Computed values

At the PET-OMAD-S (machine-learned potential) level, HgNa$_{2}$SiS$_{2}$Se$_{2}$ (Fmm2) (remark: without LO-TO splitting) shows a top optical phonon of 488 cm⁻¹. According to MACE-MPA-0 (machine-learned potential), CoNiTa (P6$_{3}$/mmc) (in the TaIrCo lattice) (remark: without LO-TO splitting) has a top optical phonon of 200 cm⁻¹. At the r2SCAN+D3(BJ) level, ZnPtSi$_{4}$N$_{4}$ (P4$_{2}$/mcm) (remark: without LO-TO splitting) shows a top optical phonon of 1349 cm⁻¹. According to PBEsol, AgHg2BS4 (I-4) (on the lattice of AgHg2BSe4) (remark: without LO-TO splitting) has a top optical phonon of 504 cm⁻¹. According to HSE06, SrMn2Bi2 (P-3m1) (remark: not the ground state; without LO-TO splitting) has a top optical phonon of 166 cm⁻¹. At the r2SCAN level, Ta$_{4}$Ba$_{5}$O$_{15}$ (P$\bar{3}$m1) ((0001) in-plane biaxial strain of +1%) (remark: without LO-TO splitting) shows a top optical phonon of 855 cm⁻¹. According to PBEsol, MgLa$_{2}$O$_{2}$ (I4/mmm) (remark: without LO-TO splitting) has a top optical phonon of 364 cm⁻¹. At the MACE-MPA-0 (machine-learned potential) level, AgCuGa2O4 (P-6m2) (at 4.5 GPa) (remark: without LO-TO splitting) shows a top optical phonon of 687 cm⁻¹. According to r2SCAN, ordered CsNa$_{0.5}$Li$_{0.5}$Te$_{0.25}$Se$_{0.75}$ (Fmm2) (at 4.5 GPa) (remark: without LO-TO splitting) has a top optical phonon of 338 cm⁻¹. At the MACE-MPA-0 (machine-learned potential) level, Ga$_{2}$Te$_{5}$ (I4/m) (+2.25% axial strain along [100] at fixed cross-section) (remark: without LO-TO splitting) shows a top optical phonon of 203 cm⁻¹. At the PBEsol level, ordered In$_{0.5}$Ga$_{0.5}$S (Pmn2$_{1}$) (-1.6% strain applied along the [010] axis) (remark: doubtful: it relaxed to a cell whose proportions differ from the given one's by over 8%; without LO-TO splitting) shows a top optical phonon of 362 cm⁻¹. According to rev-vdW-DF2, SnO (Pmn2$_{1}$) (remark: without LO-TO splitting) has a top optical phonon of 474 cm⁻¹. At the PBEsol level, SnCa$_{2}$Se$_{2}$S (Imm2) ((001) in-plane biaxial strain of +0.75%) (remark: without LO-TO splitting) shows a top optical phonon of 213 cm⁻¹. At the HSE06+D3(BJ) level, β-V$_{2}$O$_{5}$ (+2.4% strain applied along the [100] axis) (remark: without LO-TO splitting) shows a top optical phonon of 1158 cm⁻¹. As measured, unstrained V2O5 (P21/m) has a highest zone-centre phonon of 1017 cm⁻¹ (powder, Raman spectroscopy). At the r2SCAN level, Pt$_{2}$ZnBaO$_{6}$ (Amm2) (remark: without LO-TO splitting) shows a top optical phonon of 692 cm⁻¹. At the PET-MAD-S 1.6 (machine-learned potential) level, NbTiCN (I$\bar{4}$m2) (remark: without LO-TO splitting) shows a top optical phonon of 577 cm⁻¹.